First-principles data

Hg2Zn2SeTe3 (P3m1)
functional: r²SCAN
theoretical density: 6.765 g/cc
mean NN distance: 2.633 Å
lattice parameter along the a axis: 4.405 Å
c lattice constant: 14.52 Å
mean bond length between the Hg site and its 3 nearest neighbours: 2.754 Å

CdLaAu2Zn2 (P-3m1)
functional: mBEEF
average DOS within approximately ±0.2 eV of the Fermi level: 0.499 states/eV per atom

tantalum molybdenum nitride TaMoN (P4/nmm)
functional: r²SCAN
volume: 12 Å³/atom
measured: volume = 12.34 Å³/atom (diffraction)

strontium aluminum sulfide SrAl2S4 (I422)
functional: r²SCAN
m_h* (harmonic average over directions): 1.380 m_e
Hill shear modulus: 25.52 GPa
modulus of elasticity (Hill average): 63.17 GPa
C11: 60.14 GPa
C12: 23.83 GPa